First-principles data

| compound | space group | case | functional | remark | work function φ [eV] | observed |
|---|---|---|---|---|---|---|
| FeAl | - | (110) thin film, approx. thickness 8 Å, Ti instead of the outermost Al | DFT-PBE | - | 4.81 | - |
| IrMn | P4/mmm | (110) surface, 9.2 Å film | DFT (LDA) | doubtful | 5.27 | - |
| B2 MgAg | Pm-3m | (110) surface, 9.3 Å film | PBEsol+D3 | - | 4.04 | - |
| (100) Ta$_2$VC$_3$ surface | Immm, #71 | film 9.2 angstroms in thickness | DFT-r2SCAN | - | 4.01 | - |
| (010) WMo$_2$ surface | Fmmm, #69 | film 6.7 angstroms in thickness | rev-vdW-DF2 | - | 4.97 | - |
| (001) alpha-Fe surface | - | film 21.2 angstroms in thickness | DFT-PBE | - | 3.90 | work function 4.67 eV ((001) face) |
| WCoB | Pnma | (001) surface, 9.8 Å film | DFT-PBE | - | 4.15 | - |
| (11-20) TiAlN$_2$ surface | P3m1, #156 | film 4.7 angstroms in thickness | DFT (LDA) | - | 3.39 | - |
| CaAlSi | - | (11-20) thin film, film thickness ~10 Å, plane indexed on the ordered lattice, Ba replacing the outermost Ca atoms | MS2 | - | 3.27 | - |
| (110) RhO$_2$ surface | P4$_2$/mnm, #136 | film 12.7 angstroms in thickness | r²SCAN+rVV10 | - | 6.72 | - |
| (10-10) L11 NiCu surface | - | film 4.3 angstroms in thickness | DFT-PBEsol | - | 4.96 | - |
| PtTe | R-3m, #166 | atomically thin sheet, thickness 1 layer | rev-vdW-DF2 | - | 4.82 | - |
| PtPb | P63/mmc | (10-10) surface, 15.2 Å film | DFT-PBE | - | 4.00 | - |
| (001) C54-TiSi$_2$ surface | - | film 10.7 angstroms in thickness | PBE+rVV10L | - | 3.76 | TiSi2 (Fddd): work function 4 eV |
| (10-10) GaAl surface | R-3m, #166 | film 8.4 angstroms in thickness | PBE+D3 | - | 4.09 | - |
| PtCuSn2 | Pnnm | (010) surface, 7.0 Å film | DFT (LDA) | - | 4.38 | - |
| (110) HfTiRuCu surface | P4mm, #99 | film 4.4 angstroms in thickness | DFT-PBEsol | - | 4.13 | - |
| (100) SrPtGe$_3$ surface | I4mm, #107 | film 6.7 angstroms in thickness | DFT-PBEsol | - | 3.97 | - |
| NbP | I41md | (110) surface, 7.0 Å film | DFT-PBEsol | - | 3.99 | - |
| HfC | - | (001) thin film, thickness ≈ 14 Å | DFT (LDA) | - | 4.43 | - |
| (111) Ni surface | - | film 10.2 angstroms in thickness | DFT-PBE | - | 5.03 | work function 5.2 eV ((111) face) |
| (11-20) HfZrN$_2$ surface | P-6m2, #187 | film 6.3 angstroms in thickness | DFT-r2SCAN | - | 3.92 | - |
| Ag | Fm-3m | (001) surface, 16.0 Å film | DFT-PBE | - | 4.02 | work function 4.64 eV (fcc, single crystal, (001) face) |
| (11-20) WMoN$_2$ surface | P3m1, #156 | film 4.4 angstroms in thickness | DFT-PBE | - | 3.60 | - |